{"formula": "K2AgSbO4", "sg": "I-4", "xc": "HSE", "computed lowest direct band-gap energy E_dir [eV]": 2.539}
{"formula": "SrMgGe", "sg": "Pnma", "case": "at the lattice parameters of SrMgSi", "xc": "r²SCAN", "computed lowest direct band-gap energy E_dir [eV]": 0.316}
{"formula": "BaMgS2O8", "sg": "R-3", "xc": "HSE", "computed lowest direct band-gap energy E_dir [eV]": 8.223}
{"formula": "Zn2SbBr", "sg": "I-42d", "xc": "r²SCAN", "lowest optical phonon frequency at Γ (imaginary shown as negative) [cm⁻¹]": 24.29, "one-third of the trace of the high-frequency dielectric tensor": 7.212, "orientationally averaged refractive index in the long-wavelength limit": 2.685}
{"formula": "C4N6", "sg": "Cmce", "xc": "HSE06+D3(BJ)", "computed lowest direct band-gap energy E_dir [eV]": 3.067}
{"formula": "MgLaPtAu", "sg": "R3m", "xc": "GGA-PBEsol", "stiffness matrix element C13 [GPa]": 65.50, "stiffness matrix element C33 [GPa]": 107.8, "stiffness matrix element C44 [GPa]": 34.71, "Drude plasma energy ħω_p averaged over directions [eV]": 4.562, "ω_p (basal plane) [eV]": 5.052, "ω_p ∥ c [eV]": 3.374}
{"formula": "Na2LiTaS4", "sg": "P-42m", "case": "+2% strain along [100], no Poisson relaxation", "xc": "GGA-PBEsol", "remark": "without LO-TO splitting", "highest Γ-point phonon frequency [cm⁻¹]": 441}
{"formula": "NbMo", "sg": "Fd-3m", "xc": "LAK", "V/N [Å^3/atom]": 17.4}
{"formula": "Zr2AuZn", "sg": "I4/mmm", "xc": "r²SCAN", "E_f [eV per atom]": -0.40}
{"formula": "CuAg2C3N3S3", "sg": "Cm", "xc": "HSE", "computed band-gap energy [eV]": 3.27}
{"formula": "BaMg2PtSi", "sg": "I4mm", "xc": "GGA-PBEsol", "remark": "without LO-TO splitting", "highest Γ-point phonon frequency [cm⁻¹]": 305}
{"formula": "Ga2AsSb", "sg": "Cm", "case": "uniaxial strain ε = -1.5% along [100]", "measured": "unstrained GaAs0.5Sb0.5 (alloy, F-43m): band gap 0.81 eV", "xc": "GGA-PBEsol", "remark": "doubtful: the gap is so narrow that the bands may be crossed or inverted", "computed band-gap energy [eV]": 0.10}
{"formula": "Mg2AlGa3O8", "sg": "R-3m", "xc": "GGA-PBEsol", "V/N [Å^3/atom]": 10.2}
{"formula": "TaMo5", "sg": "Cmmm", "case": "+2% biaxial strain parallel to (001)", "xc": "GGA-PBEsol", "V/N [Å^3/atom]": 16.0}
{"formula": "KSrTi2O6", "sg": "P4/mmm", "xc": "SevenNet-0 (machine-learned potential)", "remark": "without LO-TO splitting", "highest Γ-point phonon frequency [cm⁻¹]": 700}
{"formula": "Ti2VW", "sg": "Fm-3m", "xc": "PET-OMat-S (machine-learned potential)", "compression modulus [GPa]": 139}
{"formula": "YZr2NbO8", "sg": "I-4", "xc": "HSE", "computed band-gap energy [eV]": 5.00}
{"formula": "TaNb3W2Zn2", "sg": "I4mm", "xc": "optB88-vdW", "remark": "doubtful: it includes the strain energy of another functional's geometry", "E_f [eV per atom]": -0.01}
{"formula": "TiAu5", "sg": "Cmmm", "xc": "r2SCAN+rVV10", "net magnetization [μ_B/atom]": 0.16}
{"formula": "Zr2PdIrCu2In2", "sg": "P-4m2", "xc": "HSE12s", "V/N [Å^3/atom]": 17.1}
{"formula": "MgHg3O4", "sg": "Cmcm", "xc": "HLE17", "computed band-gap energy [eV]": 1.00}
{"formula": "MgSiO3 (magnesium metasilicate)", "sg": "R32", "case": "at a pressure of 2 GPa", "measured": "MgSiO3 (R-3) at ambient pressure: highest zone-centre phonon 802 cm⁻¹ (powder, 293 K, Raman spectroscopy)", "xc": "GGA-PBEsol", "remark": "without LO-TO splitting", "highest Γ-point phonon frequency [cm⁻¹]": 823}
{"formula": "Pb2AlTaO6", "sg": "Fm-3m", "xc": "GGA-PBEsol", "E_f [eV per atom]": -2.29}
{"formula": "Sr2MnSO6", "sg": "Fm-3m", "xc": "PET-OMat-S (machine-learned potential)", "remark": "not the ground state", "compression modulus [GPa]": 141}
{"formula": "SrCaO2", "sg": "P4/nmm", "case": "superlattice with 4/4 periodicity", "xc": "HSE", "computed band-gap energy [eV]": 4.85}
{"formula": "PtCu2Al2", "sg": "P3m1", "xc": "AM05", "E_f [eV per atom]": -0.43}
{"formula": "tetragonal Heusler FeRh2Sn", "xc": "GGA-PBEsol", "V/N [Å^3/atom]": 14.6}
{"formula": "CoPt2", "sg": "Immm", "xc": "GGA-PBEsol", "remark": "without LO-TO splitting", "highest Γ-point phonon frequency [cm⁻¹]": 197}
{"formula": "Rh3Al5", "sg": "Cmm2", "xc": "DFT-LDA", "DOS near E_F (about ±0.2 eV) [states/eV per atom]": 0.414}
{"formula": "Sr2SeF2", "sg": "I4/mmm", "xc": "GLLB-SC", "electron effective mass [m_0]": 0.35}
{"formula": "Mo4S3SeTe4", "sg": "P3m1", "case": "-1.6% biaxial strain parallel to (0001)", "xc": "HSE", "computed band-gap energy [eV]": 0.00}
{"formula": "NaAcPb2SeS3", "sg": "Immm", "xc": "r²SCAN", "electron effective mass [m_0]": 0.20}